AgCuAl [#107] was studied in EAM (force field) (remark: doubtful: it relaxed to a cell whose proportions differ from the given one's by over 8%; without LO-TO splitting), where its highest-frequency Γ mode without LO–TO splitting equals 249 cm⁻¹. Within SevenNet-0 (machine-learned potential), La₂NiS [#63] (remark: without LO-TO splitting) is found to have a highest-frequency Γ mode without LO–TO splitting of 237 cm⁻¹. LiTaCoGa [#216] was studied in DFT (PBEsol) (remark: without LO-TO splitting), where its highest-frequency Γ mode without LO–TO splitting equals 493 cm⁻¹. Within PET-OMat-S (machine-learned potential), AuCu₅Sn₆ [#162] (remark: without LO-TO splitting) is found to have a highest-frequency Γ mode without LO–TO splitting of 223 cm⁻¹. FrRb₂Br₃ [#164] was studied in DFT (PBEsol) (remark: without LO-TO splitting), where its highest-frequency Γ mode without LO–TO splitting equals 105 cm⁻¹. Within DFT (PBEsol), Au₄In [#87] (remark: without LO-TO splitting) is found to have a highest-frequency Γ mode without LO–TO splitting of 133 cm⁻¹. In5N2AsSb2 [Cm] was studied in DFT (PBEsol) (remark: without LO-TO splitting), where its highest-frequency Γ mode without LO–TO splitting equals 506 cm⁻¹. Within DFT (PBEsol), Ca4InSb [P4/mmm] (remark: without LO-TO splitting) is found to have a highest-frequency Γ mode without LO–TO splitting of 193 cm⁻¹. Within DFT (PBEsol), Ti₄NiZn [#123] (remark: without LO-TO splitting) is found to have a highest-frequency Γ mode without LO–TO splitting of 307 cm⁻¹. Ir₄Zn₅ [#139] was studied in DFT (PBEsol) (remark: without LO-TO splitting), where its highest-frequency Γ mode without LO–TO splitting equals 219 cm⁻¹. Within EAM (force field), PtAuAg₂ [#12] (remark: without LO-TO splitting) is found to have a highest-frequency Γ mode without LO–TO splitting of 204 cm⁻¹. Within EAM (force field), Fe₄CoAl [#123] (remark: doubtful: it relaxed to a cell whose proportions differ from the given one's by over 8%; without LO-TO splitting) is found to have a highest-frequency Γ mode without LO–TO splitting of 306 cm⁻¹. Within PET-OMAD-S (machine-learned potential), CaIr2Zn4 [I4/mmm] (remark: without LO-TO splitting) is found to have a highest-frequency Γ mode without LO–TO splitting of 269 cm⁻¹. FeCo₅Al₄ [#123] was studied in DFT (r2SCAN) (remark: without LO-TO splitting), where its highest-frequency Γ mode without LO–TO splitting equals 419 cm⁻¹. Within MACE-MPA-0 (machine-learned potential), NiCu₆ [#12] (remark: without LO-TO splitting) is found to have a highest-frequency Γ mode without LO–TO splitting of 238 cm⁻¹. TiTa2W2Mo4 [C2/m] was studied in DFT (PBEsol) (remark: without LO-TO splitting), where its highest-frequency Γ mode without LO–TO splitting equals 292 cm⁻¹. Within DFT (PBEsol), ZrNiSi [#44] (remark: without LO-TO splitting) is found to have a highest-frequency Γ mode without LO–TO splitting of 404 cm⁻¹. Within DFT (PBEsol), KPbF₂Br [#63] (remark: without LO-TO splitting) is found to have a highest-frequency Γ mode without LO–TO splitting of 331 cm⁻¹. Y₂Pt₆Al [#12] was studied in DFT (PBEsol) (remark: without LO-TO splitting), where its highest-frequency Γ mode without LO–TO splitting equals 438 cm⁻¹. Within SevenNet-l3i5 (machine-learned potential), Sc2NO [C2/c] (remark: without LO-TO splitting) is found to have a highest-frequency Γ mode without LO–TO splitting of 489 cm⁻¹. ordered Cd₀.₂Hg₀.₈Te [#119] was studied in DFT (PBEsol) (remark: without LO-TO splitting), where its highest-frequency Γ mode without LO–TO splitting equals 147 cm⁻¹. In the lab, Cd0.2Hg0.8Te (alloy, F-43m) shows a highest zone-centre phonon of 153.7 cm⁻¹ (film, 30 K, far-infrared reflectivity). Within PET-OMat-S (machine-learned potential), Ba₂MgP₂ [#36] (remark: without LO-TO splitting) is found to have a highest-frequency Γ mode without LO–TO splitting of 287 cm⁻¹. Within PET-MAD-S 1.6 (machine-learned potential), Bi₂SbTe [#166] (remark: doubtful: it relaxed to a cell whose proportions differ from the given one's by over 8%; without LO-TO splitting) is found to have a highest-frequency Γ mode without LO–TO splitting of 120 cm⁻¹. Within PET-OMat-S (machine-learned potential), V5MoMn4 [P4/mmm] (remark: without LO-TO splitting) is found to have a highest-frequency Γ mode without LO–TO splitting of 361 cm⁻¹. Within DFT (PBEsol), AgBiOSe [P4/nmm] (remark: without LO-TO splitting) is found to have a highest-frequency Γ mode without LO–TO splitting of 397 cm⁻¹. Within MACE-MPA-0+D3(BJ) (machine-learned potential), AgZnGaTe₃ [#8] (remark: without LO-TO splitting) is found to have a highest-frequency Γ mode without LO–TO splitting of 213 cm⁻¹. InGa₄As₂Sb₃ [#160] was studied in PET-MAD-S 1.6 (machine-learned potential) (remark: without LO-TO splitting), where its highest-frequency Γ mode without LO–TO splitting equals 260 cm⁻¹. Within MACE-MPA-0 (machine-learned potential), Fe6PdNi5 [Cmmm] (remark: without LO-TO splitting) is found to have a highest-frequency Γ mode without LO–TO splitting of 244 cm⁻¹. Within PET-OMat-S (machine-learned potential), VMo2C2 [R-3m] (remark: without LO-TO splitting) is found to have a highest-frequency Γ mode without LO–TO splitting of 656 cm⁻¹. Within PET-MAD-S 1.6 (machine-learned potential), La₂Pt₆Zn [#164] (remark: without LO-TO splitting) is found to have a highest-frequency Γ mode without LO–TO splitting of 247 cm⁻¹. Within DFT (PBEsol), Rh₃Cu [#166] (remark: without LO-TO splitting) is found to have a highest-frequency Γ mode without LO–TO splitting of 264 cm⁻¹. La₃RhIn₃Sn₂ [#189] was studied in DFT (PBEsol) (remark: without LO-TO splitting), where its highest-frequency Γ mode without LO–TO splitting equals 156 cm⁻¹.